Simulation summary

Zn3K2SiAs4 (space group C222, orthorhombic) was studied in DFT-r2SCAN, where its mean atomic volume equals 23 Å3/atom.
K2F3 (space group I4/mmm, tetragonal) was studied in r2SCAN+rVV10, where its mean atomic volume equals 18 Å3/atom.
ScYSe3 (space group Cmcm, orthorhombic) was studied in r2SCAN+D4, where its mean atomic volume equals 23 Å3/atom.
Within DFT-r2SCAN, WLaKH9 (space group P-6m2, hexagonal) is found to have a mean atomic volume of 12 Å3/atom.
Within r2SCAN+rVV10, vacancy-ordered double perovskite rubidium hexabromopalladate(IV) (space group Fm-3m, cubic) is found to have a mean atomic volume of 30 Å3/atom. In the lab, it shows a volume of 27.94 Å³/atom (diffraction).
Within DFT-r2SCAN, MgNaSb (space group P6_3mc, hexagonal) is found to have a mean atomic volume of 26 Å3/atom. In the lab, MgNaSb (P4/nmm) shows a volume of 27.57 Å³/atom (diffraction).
Ti2O3(OH)2·2H2O (space group C2/m, monoclinic) was studied in r2SCAN+rVV10, where its mean atomic volume equals 8 Å3/atom.
Within DFT-PBE, In2Cd2Mg4Te (space group I4/mmm, tetragonal) is found to have a mean atomic volume of 24 Å3/atom.
AlTa4P (space group P4/mcc, tetragonal) was studied in DFT-r2SCAN, where its mean atomic volume equals 16 Å3/atom.
Within r2SCAN+rVV10, PdSe2Br6 (space group P-1, triclinic) is found to have a mean atomic volume of 30 Å3/atom.
half-Heusler PtMgSb (space group F-43m, cubic) was studied in DFT-r2SCAN, where its mean atomic volume equals 21 Å3/atom.
MgRb2SiO4 (space group I-4, tetragonal) was studied in DFT-r2SCAN, where its mean atomic volume equals 16 Å3/atom.
NaLiSi2C4 (space group P3m1) was studied in DFT-r2SCAN, where its mean atomic volume equals 17 Å3/atom.
Within DFT-r2SCAN, K2Na3TlO4 (space group Pnnm) is found to have a mean atomic volume of 17 Å3/atom.
Within r2SCAN+rVV10, BiAgNa2 (space group Cmcm, orthorhombic) is found to have a mean atomic volume of 27 Å3/atom.
Li2BF5 (space group I4_1/amd, tetragonal) was studied in DFT-r2SCAN, where its mean atomic volume equals 10 Å3/atom.